Simulation summary

At the r2SCAN+rVV10 level, Al3SbSe4 (P21/m) shows a volume of 26.0 Å³/atom.

At the r²SCAN level, HfO6Ta2 (P42/mnm) shows a volume of 12.1 Å³/atom.

At the HSE06 level, OSr (P63/mmc) shows a volume of 17.0 Å³/atom. In experiments on OSr (Fm-3m), the volume is 17.19 Å³/atom (298 K, diffraction).

At the PBE level, Ag3KSe2 (C2/m) shows a volume of 24.9 Å³/atom. In experiments on it, the volume is 23.98 Å³/atom (diffraction).

At the PBE level, KMg4Sb3 (P4/mmm) shows a volume of 31.1 Å³/atom.

According to r²SCAN, monoclinic FeNbO4 (P2/c) has a volume of 10.9 Å³/atom. Experiment gives it a volume of 10.82 Å³/atom (diffraction).

At the r2SCAN+rVV10 level, Bi2ClDyO4 (P4/mmm) shows a volume of 16.4 Å³/atom. Experimentally, it has a volume of 16.52 Å³/atom (diffraction).

According to r²SCAN, AsCSc2 (P63/mmc) has a volume of 16.3 Å³/atom.

According to r²SCAN, NiScSi (P63/mmc) has a volume of 14.9 Å³/atom. Experiment gives NiScSi (Pnma) a volume of 14.81 Å³/atom (diffraction).

According to HSE06+D3, Br7Nb3S (P3m1) has a volume of 23.9 Å³/atom.

According to PBEsol, Al4Pt4Y (P63/mmc) has a volume of 17.0 Å³/atom.

According to r²SCAN, CsK2P (Fm-3m) has a volume of 33.4 Å³/atom.

At the PBE level, F6LuTl3 (P21/c) (no spin) shows a volume of 21.3 Å³/atom.

According to r2SCAN+rVV10, MnPtBi (F-43m) has a volume of 21.4 Å³/atom.

At the r²SCAN level, H4Mn2Sc (I41/a) shows a volume of 8.6 Å³/atom.

According to r2SCAN+rVV10, CsIOCl2 (Pba2) has a volume of 29.9 Å³/atom.